* tetragonal Al3 Co2 Pt1 (No. 123): GGA-PBEsol mean atomic volume 12 Å³ per atom
* monoclinic Ge1 Si1 (No. 11): HSE mean atomic volume 21 Å³ per atom
* orthorhombic Co1 Ru3 Sc4 (No. 69): GGA-PBEsol mean atomic volume 16 Å³ per atom
* monoclinic Cs1 Hg2 Se2 Te2 Tl1 (No. 5): LAK mean atomic volume 41 Å³ per atom
* tetragonal Mg1 Ni2 Zr1 (No. 123): GGA-PBEsol mean atomic volume 15 Å³ per atom
* orthorhombic Ca3 Cd3 Zn1 (No. 44): optB88-vdW mean atomic volume 26 Å³ per atom
* PdPt5Cu4 (P2/m): HSE mean atomic volume 14 Å³ per atom
* rhombohedral S3 Se4 Te1 Zn8 (No. 160): SevenNet-0+D3(BJ) (machine-learned potential) mean atomic volume 22 Å³ per atom
* monoclinic Co4 Ga1 Y4 (No. 12): MACE-MPA-0 (machine-learned potential) mean atomic volume 19 Å³ per atom
* tetragonal B2 Cr1 W1 (No. 109): SevenNet-0 (machine-learned potential) mean atomic volume 10 Å³ per atom
* orthorhombic calcium zirconate (No. 63): rigid-ion Morse (force field) mean atomic volume 13 Å³ per atom; vs expt.: CaZrO3 (Pm-3m): volume 12.99 Å³/atom (diffraction)
* monoclinic Se5 Te1 W3 (No. 8): r2SCAN+D3(BJ) mean atomic volume 22 Å³ per atom
* orthorhombic Ag4 Al4 Cd3 In1 Sc4 (No. 71): PET-MAD-S 1.6 (machine-learned potential) mean atomic volume 19 Å³ per atom
* hexagonal Al3 Cu1 Si2 Y3 (No. 189): GGA-PBEsol mean atomic volume 19 Å³ per atom
* SrEuAu2Zn4Ge2 (Amm2): HSE mean atomic volume 21 Å³ per atom
* NiAl12 (Im-3): r²SCAN mean atomic volume 16 Å³ per atom